| Crystal | Symmetry | System | Functional | Remark | Result | measured |
|---|---|---|---|---|---|---|
| trigonal Co2FePd | P3m1, no. 156 | - | PET-OMat-S (machine-learned potential) | without LO-TO splitting | ω_max(Γ) 261 cm⁻¹ | - |
| orthorhombic Co5Ga6Mn | Cmmm, no. 65 | - | r2SCAN | - | magnetic moment 0.5 Bohr magnetons per atom | - |
| TiNi3SiGe | P-6m2 | - | RPA@r2SCAN | - | heat of formation -0.2 eV/atom | - |
| NbCo2Fe | P4/mmm | - | HSE06 | not the ground state | theoretical band gap 0.0 eV | - |
| tetragonal Ag9Au2Mn | P4/mmm, no. 123 | at the lattice parameters of MnPd9Au2 | PBEsol | - | electronic density of states near the Fermi level (within about 0.4 eV) 0.340 states/eV per atom; electron spin polarization in an energy window around EF -35.53 %; largest on-site spin moment 3.803 μB; E_MCA (positive: easy axis, negative: easy plane) -0.051 meV per atom; uniaxial magnetocrystalline anisotropy constant Ku (positive for easy axis) -0.546 MJ/m³; orbital moment of the most magnetic element 0.000 μB | - |
| CH6N4O4 | P21/c | at 4 GPa | r2SCAN+D4 | - | mean atomic volume 8 Å3/atom | CH6N4O4 (P21/c) at ambient pressure: volume 9.09 Å³/atom (296 K, diffraction) |
| Y4PdAu2Zn | R-3m | +2% uniaxial strain along [11-20] | PBEsol+DMFT | - | maximum PM-phase persistent d-shell moment 0.019 μB; largest instantaneous d-shell magnetic moment 0.729 μB; m*/m_band 1.001 | - |
| AgAlO2 | P63/mmc | - | rMGGAC | doubtful | direction-averaged hole mass mh (harmonic mean) 3.548 m0 | - |
| trigonal Cl6CrMgRb | P312, no. 149 | - | HLE16 | - | largest on-site spin moment 3.472 μB | - |
| orthorhombic Li8O8SnTi | Amm2, no. 38 | - | HSE06 | - | mean atomic volume 10 Å3/atom | - |
| tetragonal BaNa2Nb2O7 | I4/mmm, no. 139 | - | PBEsol | - | conduction-band effective mass 0.42 m0 | - |
| wolframite-type GaO4Ta | - | biaxially strained by -1% in the (010) plane | PBEsol | - | mean atomic volume 10 Å3/atom | - |
| MgPb3S2SeTe | I4mm | +1.6% uniaxial strain along [110] | MS1 | - | theoretical smallest direct gap 0.827 eV | - |
| cubic HgLa3O | Pm-3m, no. 221 | - | MACE-MPA-0 (machine-learned potential) | - | lowest ω_opt(Γ) (< 0 if imaginary) 41.30 cm⁻¹ | - |
| Zn7HgSe7Te | P3m1 | +2% uniaxial strain along [0001] | PBEsol | doubtful: the gap is so narrow that the bands may be crossed or inverted | theoretical band gap 0.0 eV | - |
| triclinic C32H34N2O2Te2 | P-1, no. 2 | - | MS0 | - | conduction-band effective mass 2.71 m0 | - |
| rhombohedral ordered Cd0.75Zn0.25S | R-3m, no. 166 | under an applied pressure of 8 GPa | r2SCAN | - | median of the optical transition energies 5.357 eV | - |
| trigonal Co2La6Mn | P-31m, no. 162 | - | SevenNet-0 (machine-learned potential) | - | elastic stiffness c11 12.15 GPa; elastic stiffness c12 45.76 GPa; elastic stiffness c13 27.39 GPa; elastic stiffness c33 37.74 GPa; elastic stiffness c44 3.34 GPa | - |
| tetragonal Ag2Ni5Sb | I4/mmm, no. 139 | - | OFR2 | doubtful: it includes the strain energy of another functional's geometry | heat of formation 0.1 eV/atom | - |
| trigonal ordered PbSe0.5Te0.5 | P3m1, no. 156 | - | optB88-vdW | - | mean atomic volume 40 Å3/atom | - |
| kyanite (Al2SiO5) | P-1 | - | r2SCAN | - | a-axis length 5.568 Å; b 7.123 Å; c 7.851 Å; mass density 3.671 g/cm3; mean nearest-neighbour (NN) spacing 1.717 Å; minimum distance from Al to its nearest neighbors 1.819 Å | a = 7.126, b = 7.852, c = 5.572 Å (single crystal, single-crystal X-ray diffraction, on the paper's own axes), density 3.6 g/cm³ (kyanite, from specific gravity) |
| ordered GeSe0.5Te0.5 | - | ultrathin sheet, uniaxially strained by -1.5% along a shortest lattice vector | GLLB-SC | - | direction-averaged hole mass mh (harmonic mean) 0.122 m0 | - |
| monoclinic Ga2GeS4 | C2/m, no. 12 | - | PET-MAD-S 1.6 (machine-learned potential) | - | lowest ω_opt(Γ) (< 0 if imaginary) -55.00 cm⁻¹ | - |
| cubic Ru2Si | Fm-3m, no. 225 | - | r2SCAN | - | electronic density of states near the Fermi level (within about 0.2 eV) 1.054 states/eV per atom; mean Fermi velocity ⟨vF⟩ 5.140 10⁵ m/s | - |
| Ca4SbBr5 | C2/m | - | PBEsol | - | bulk elastic modulus 18 GPa | - |
| hexagonal AlC2Hf4Se | P-6m2, no. 187 | biaxially strained by +0.75% in the (0001) plane | r2SCAN | - | electronic density of states near the Fermi level (within about 0.2 eV) 0.180 states/eV per atom; strain energy 1.925 meV per atom; avg. in-plane stress (+ = tension) 2.497 GPa | - |
| tetragonal BaCuFSe | P4/nmm, no. 129 | - | r2SCAN+D3(BJ) | - | conduction-band effective mass 0.42 m0 | - |
| hexagonal SnYZn | P63/mmc, no. 194 | biaxially strained by +1% in the (0001) plane, cell otherwise fixed | MACE-MPA-0 (machine-learned potential) | - | strain energy 2.070 meV per atom; avg. in-plane stress (+ = tension) 1.390 GPa | - |
| rhombohedral AgCsF6 | R-3, no. 148 | - | HSE06 | - | heat of formation -1.3 eV/atom | - |
| tetragonal NbNi2Ti3 | P4/mmm, no. 123 | - | LDA | - | heat of formation -0.2 eV/atom | - |
| tetragonal AgAuIn2Te4 | I-4, no. 82 | - | HSE06 | - | theoretical smallest direct gap 0.477 eV | - |
| Ti5Mo4Cu | P4/mmm | - | EAM (force field) | - | VRH shear modulus G 74.05 GPa; aggregate Young's modulus Y (VRH) 192.0 GPa; elastic stiffness c11 236.7 GPa; elastic stiffness c12 122.5 GPa; elastic stiffness c13 121.6 GPa; elastic stiffness c33 212.0 GPa | - |